| Compound | Symmetry | System | lab value | Method | Calculated band gap [eV] |
|---|---|---|---|---|---|
| (100) orthorhombic Ni$_{2}$AgSn surface | Ama2, No. 40 | 8.8 Å thin film | - | HSE06 | 0.00 |
| orthorhombic TaTiRu$_{2}$Ni$_{2}$Pt$_{2}$ | Cmmm, No. 65 | - | - | PBEsol | 0.00 |
| NaTiS2 | - | (11-20) film, about 10 Å thick | - | HSE12 | 0.00 |
| (110) tetragonal Ti$_{2}$CoCu surface | P4mm, No. 99 | 4.3 Å thin film | - | PBEsol | 0.00 |
| Y3Rh2Sn | - | (101) film, about 10 Å thick (on the ordered crystal's own axes), with Pt for the outermost Rh | - | HSEsol | 0.00 |
| orthorhombic Zr$_{2}$TeSe | Amm2, No. 38 | - | - | PBEsol | 0.00 |
| trigonal Cu$_{2}$HfP$_{2}$ | P-3m1, No. 164 | - | - | MS-PBEl | 0.00 |
| (100) tetragonal Pd$_{7}$SnGe$_{2}$ surface | I4/mmm, No. 139 | 6.0 Å thin film | - | HISS | 0.00 |
| Pd$_{4}$AgSn | - | slab model of the (100) surface, thickness ≈ 8 Å, indices referred to the ordered cell, Au substituted for the outermost Pd | - | HSE06 | 0.00 |
| tetragonal cerium niobate | - | - | CeNbO4 (C2/c): optical gap = 3.25 eV (from a fit with excitons, not a Tauc plot, at room temperature, by diffuse reflectance, on a powder) | PBEsol | 0.00 |
| Cr$_{3}$Pd$_{2}$ | - | slab model of the (110) surface, thickness ~8 Å, V replacing the outermost Cr atoms | - | optPBE-vdW | 0.00 |
| (110) orthorhombic SrPtO$_{3}$ surface | Cmcm, No. 63 | 12.2 Å thin film | - | HSE06 | 1.72 |
| LaTl5S4 | C2/m | (100) surface, 16.6 Å film | - | GW (G0W0 from PBEsol) | 2.00 |
| (100) tetragonal PdAg$_{8}$ surface | I4/mmm, No. 139 | 8.6 Å thin film | - | HSE06 | 0.00 |
| ReMoVSe5Te | Cm | - | - | OFR2 | 0.60 |
| monoclinic In$_{4}$SeS | Pm, No. 6 | - | - | SOGGA | 0.00 |
| SrAgO2 | C2/m | - | - | HSE06 | 1.89 |
| orthorhombic Ti$_{3}$Pd$_{3}$GeSi$_{2}$ | Imm2, No. 44 | - | - | HSE06 | 1.08 |
| (0001) rhombohedral Ni$_{3}$AuSb$_{8}$ surface | R-3, No. 148 | 3.6 Å thin film | - | HSE06 | 0.00 |
| orthorhombic MnNi$_{5}$Ga$_{2}$ | Fmmm, No. 69 | - | - | MGGAC | 0.00 |
| orthorhombic magnesium germanium phosphide (MgGeP$_{2}$) | Fdd2, No. 43 | - | MgGeP2 (sphalerite, F-43m): band gap = 2.0 eV | N12-SX | 2.31 |
| (100) orthorhombic Ag$_{2}$SiS$_{3}$ surface | Cmc2$_{1}$, No. 36 | 11.4 Å thin film | - | HSE12s | 2.99 |
| (101) tetragonal CuGa$_{2}$Te$_{4}$ surface | I-42m, No. 121 | 15.5 Å thin film | - | HISS | 0.00 |
| Ti2MoN3 | P4/mmm | - | - | TM | 0.00 |